DFT results

crystal	symmetry	system	method	remark	result	lab value
tetragonal Pd$_2$NbZr$_3$	P4/mmm	-	DFT-PBEsol	-	ρ$_{0λ}$ within the basal plane 7.895 10⁻¹⁶ Ω m²; ρλ figure of merit for c-axis transport 12.04 10⁻¹⁶ Ω m²; Poisson's ratio (Voigt–Reuss–Hill average) 0.397; longitudinal acoustic velocity (polycrystalline average) 4.617 km/s; transverse wave speed c$_T$ in a polycrystalline solid 1.907 km/s; elastic-constant Debye temperature T$_D$ 243.0 K	-
orthorhombic SnSSe	I2$_1$2$_1$2$_1$	-	PET-OMAD-S (machine-learned potential)	without LO-TO splitting	highest phonon wavenumber at q = 0 (without LO–TO splitting) 326 1/cm	-
monoclinic CO$_2$	C2	-3% biaxial strain in the (001) plane, other dimensions held	DFT-r2SCAN	-	mean nearest-neighbor separation 1.368 angstrom; min. O–1NN distance 1.353 angstrom; maximum distance from O to its first-shell neighbors 1.407 angstrom	-
In3AlN4	P-43m	-	PET-OMat-S+D3(BJ) (machine-learned potential)	-	cell volume per atom 14.2 A^3/atom	-
TiIrPtAu	Pmmm	-	DFT-r2SCAN	without LO-TO splitting	highest phonon wavenumber at q = 0 (without LO–TO splitting) 201 1/cm	-
cubic NbInSr$_2$O$_6$	Fm-3m	-	vdW-DF2	-	cell volume per atom 14.6 A^3/atom	NbInSr2O6 (P21/c): volume = 13.35 Å³/atom (diffraction)
tetragonal InSc$_3$N$_4$	P4/mmm	-	DFT (LDA)	-	cell volume per atom 11.3 A^3/atom	-
CdZnTe2	P-4m2	-	DFT-r2SCAN	-	calculated E$_g$^dir 1.344 eV	-